Computed values

formula & symmetry & case & experiment & functional & remark & volume [Å³/atom] \\
\hline
trigonal MgCd$_{2}$O$_{3}$ (magnesium cadmium oxide) & P$\bar{3}$m1 & ε$_{biax}$ = +1% in the (0001) plane & - & MACE-MPA-0 (machine-learned potential) & - & 12.4 \\
orthorhombic intermetallic MnFeCoPd & Amm2 & ε$_{biax}$ = +3% in the (001) plane & - & PBE & - & 13.7 \\
rhombohedral intermetallic TaAl & R$\bar{3}$m & - & - & PET-OMAD-S (machine-learned potential) & - & 16.8 \\
orthorhombic GaAlNP & Pmm2 & uniaxially strained by +1% along [100] & - & MACE-MPA-0 (machine-learned potential) & - & 15.4 \\
ilmenite-type sodium niobate & - & - & volume 12.83 Å³/atom (diffraction) & PBE+D3(BJ)-ATM & - & 12.9 \\
trigonal H$_{2}$Sb$_{2}$HfO$_{6}$ & P$\bar{3}$m1 & under 3 GPa & - & PBE+D3(BJ) & - & 13.3 \\
monoclinic ordered RuGe$_{0.5}$Si$_{0.5}$ & P2$_{1}$ & ε$_{biax}$ = -2% in the (001) plane & - & PBEsol & - & 13.3 \\
cubic Eu$_{3}$InO (europium indium oxide) & Pm$\bar{3}$m & - & - & SevenNet-0 (machine-learned potential) & - & 25.8 \\
monoclinic SnGe$_{2}$STe$_{2}$ & Cm & - & - & MACE-MPA-0 (machine-learned potential) & - & 28.0 \\
spinel ZnCo$_{2}$S$_{4}$ & - & uniaxially strained by +1% along [001] & - & PET-MAD-S 1.6+D3(BJ) (machine-learned potential) & - & 15.5 \\
orthorhombic IrHf$_{2}$VO$_{8}$ (iridium hafnium vanadium oxide) & Cmm2 & - & - & LDA & - & 11.0 \\
CuCoPtNi & Pmmm & - & - & PBE & - & 12.5 \\
B2 TiRu & Pm-3m & - & volume 14.47 Å³/atom (diffraction) & PBE & - & 14.6 \\
AuCoSe2 & R3m & - & - & MACE-MPA-0 (machine-learned potential) & - & 21.9 \\
hexagonal MoReS$_{2}$Se$_{2}$ & P$\bar{6}$m2 & - & - & LDA & - & 18.4 \\
Mo3WS8 & Imm2 & - & - & GFN1-xTB (tight binding) & doubtful: it relaxed to a cell whose proportions differ from the given one's by over 8% & 17.6 \\
1T-PtSe2 & P-3m1 & -0.75% biaxial strain in the (0001) plane & unstrained PtSe2 (P-3m1): volume 20.18 Å³/atom (diffraction) & LDA & - & 19.1 \\
tetragonal MgCrO$_{2}$ (magnesium chromium oxide) & P4/mmm & - & - & PBEsol & not the ground state & 10.0 \\
trigonal TiMoN$_{2}$ (titanium molybdenum nitride) & P$\bar{3}$m1 & ε$_{biax}$ = +1.5% in the (0001) plane & - & r2SCAN & - & 10.1 \\
rhombohedral Ti$_{8}$C$_{5}$ (titanium carbide) & R$\bar{3}$m & - & - & SevenNet-0 (machine-learned potential) & - & 12.5 \\
tetragonal ordered Zr$_{0.5}$Ti$_{0.5}$O$_{2}$ & P4/mmm & - & - & PBE+D3(BJ)-ATM & - & 10.2 \\
α-tin & - & - & volume 34.19 Å³/atom (diffraction) & PET-OMAD-S (machine-learned potential) & - & 34.8 \\
rhombohedral AlBiSc$_{2}$O$_{6}$ (aluminum bismuth scandium oxide) & R32 & - & - & MACE-MPA-0 (machine-learned potential) & - & 12.7 \\
hexagonal intermetallic Pt$_{3}$In$_{2}$ & P6$_{3}$/mmc & uniaxially strained by -0.75% along [0001] & - & PBEsol & - & 18.4 \\
rhombohedral MgCuPI & R3m & - & - & LDA & - & 21.9 \\
tetragonal CsScBr$_{2}$Cl & P4/mmm & - & - & PBEsol & - & 29.0 \\
Ba3SnTi2O9 & Cmm2 & - & - & rVV10 & - & 13.8 \\
rhombohedral InP (indium phosphide) & R$\bar{3}$m & - & InP (F-43m): volume 25.03 Å³/atom (diffraction) & LDA & - & 24.7 \\
cubic intermetallic Li$_{2}$AgBi & Fm$\bar{3}$m & - & Li2AgBi (F-43m): volume 19.10 Å³/atom (diffraction) & PET-OMAD-S (machine-learned potential) & - & 18.0 \\
tetragonal BaPd$_{2}$Ge$_{2}$ (barium palladium germanide) & I4/mmm & under 8 GPa & - & LDA & - & 18.8 \\
trigonal ZrSe$_{2}$ (zirconium diselenide) & P$\bar{3}$m1 & uniaxially strained by -2% along [1$\bar{1}$00] & - & MACE-MPA-0+D3(BJ) (machine-learned potential) & - & 24.2 \\
monoclinic B$_{2}$NP & Cm & ε$_{biax}$ = -0.75% in the (001) plane & - & PBEsol & - & 8.5 \\